DFT results

At the GFN1-xTB (tight binding) level, In2GaP3 (P3m1) (+0.75% uniaxial strain along [0001]) shows a volume of 25.0 Å³ per atom.
According to GGA-PBEsol, CsRbAgInI6 (No. 216) has a volume of 40.0 Å³ per atom.
According to GGA-PBE, beta-brass (CuZn) (Pm-3m) has a volume of 13.0 Å³ per atom. Measurements on it find a volume of 12.77 Å³/atom (diffraction).
At the PET-OMat-S (machine-learned potential) level, Cs2TlVF6 (No. 225) shows a volume of 20.9 Å³ per atom. Experiment gives Cs2TlVF6 (Fm-3m) a volume of 19.68 Å³/atom (diffraction).
At the MS2 level, TaWO4 (No. 119) shows a volume of 11.2 Å³ per atom.
At the PET-OMat-S (machine-learned potential) level, Al4TiC4 (No. 164) shows a volume of 11.3 Å³ per atom.
At the DFT-LDA level, ordered Zr0.5Ti0.5N (No. 8) shows a volume of 10.4 Å³ per atom.
According to DFT-LDA, Cu2Cl3 (No. 167) has a volume of 17.0 Å³ per atom.
According to PBE+D3(BJ), InGa5Se4S2 (No. 8) ((100)-plane biaxial strain: +2.4%) has a volume of 24.8 Å³ per atom.
According to MACE-MPA-0 (machine-learned potential), BaVO2S (No. 25) (+0.75% uniaxial strain parallel to [010]) (remark: doubtful: it relaxed to a cell whose proportions differ from the given one's by over 8%) has a volume of 18.5 Å³ per atom.
According to r2SCAN meta-GGA, Pt3PdGe2Si2 (No. 6) (+0.8% uniaxial strain parallel to [001]) has a volume of 15.8 Å³ per atom.
According to PBE+D3(BJ), stannic fluoride (SnF4) (No. 139) (at a pressure of 2 GPa) has a volume of 13.1 Å³ per atom. Experiment gives SnF4 (I4/mmm) at ambient pressure a volume of 13.01 Å³/atom (diffraction).
At the rev-vdW-DF2 level, ScBN2 (P-6m2) shows a volume of 14.2 Å³ per atom.
At the GGA-PBEsol level, strontium manganese trioxide (SrMnO3) (No. 20) (remark: not the ground state) shows a volume of 11.6 Å³ per atom. In the lab, SrMnO3 (P63/mmc) shows a volume of 11.64 Å³/atom (diffraction).
According to r2SCAN meta-GGA, 2H-carborundum ((0001)-plane biaxial strain: -1.5%) has a volume of 10.1 Å³ per atom. Measurements on unstrained SiC (P63mc) find a volume of 10.34 Å³/atom (diffraction).
At the rigid-ion Morse (force field) level, ZrGe2SiO8 (No. 65) ((001)-plane biaxial strain: -0.8%) shows a volume of 9.9 Å³ per atom.
At the PET-MAD-S 1.6 (machine-learned potential) level, In2GaAl3N6 (Cm) (-1.5% biaxial strain in the (001) plane) shows a volume of 11.9 Å³ per atom.
At the GGA-PBE level, rock-salt zirconium(III) nitride (No. 225) shows a volume of 12.1 Å³ per atom. When it is measured, the volume is 11.99 Å³/atom (diffraction).
At the GGA-PBE level, beryllium dibromide (BeBr2) (No. 152) shows a volume of 26.8 Å³ per atom. In experiments on BeBr2 (Ibam), the volume is 26.77 Å³/atom (diffraction).
According to SCAN, NaCl-type neodymium monosulfide (-1.2% uniaxial strain parallel to [001]) has a volume of 24.1 Å³ per atom. In the lab, unstrained NdS (Fm-3m) shows a volume of 23.33 Å³/atom (diffraction).
At the r2SCAN meta-GGA level, PdNi3GeSi (No. 51) (at a pressure of 1.5 GPa) shows a volume of 12.1 Å³ per atom.
According to GGA-PBE, LiPbTiH6 (No. 129) has a volume of 11.7 Å³ per atom.
According to PET-OMAD-S (machine-learned potential), RuVO4 (No. 14) ((001)-plane biaxial strain: -1%) has a volume of 8.9 Å³ per atom.
According to DFT-LDA, hafnium(IV) telluride (HfTe2) (No. 164) has a volume of 27.5 Å³ per atom.
According to PET-OMAD-S+D3(BJ) (machine-learned potential), ScGaAlN3 (P3m1) has a volume of 11.8 Å³ per atom.
At the GGA-PBEsol level, CdZnH2F2 (Cmmm) shows a volume of 11.5 Å³ per atom.
According to MACE-MPA-0+D3(BJ) (machine-learned potential), ordered Sn0.125Si0.875C (No. 156) (-1% uniaxial strain parallel to [0001]) has a volume of 10.9 Å³ per atom.
According to DFT-LDA, ordered MoSe0.5Te1.5 (No. 6) ((001)-plane biaxial strain: +2%) has a volume of 23.9 Å³ per atom.
At the WC level, B2AsSb (P-4m2) (-2% biaxial strain in the (001) plane) shows a volume of 15.6 Å³ per atom.
According to DFT-LDA, AgGaSeTe (Cm) (-2.4% uniaxial strain along [001]) has a volume of 21.7 Å³ per atom.
At the GGA-PBEsol level, GeSi3 (R3m) (+3% biaxial strain in the (0001) plane) shows a volume of 22.1 Å³ per atom.
At the GGA-PBE level, Al3P2As (No. 156) shows a volume of 21.8 Å³ per atom.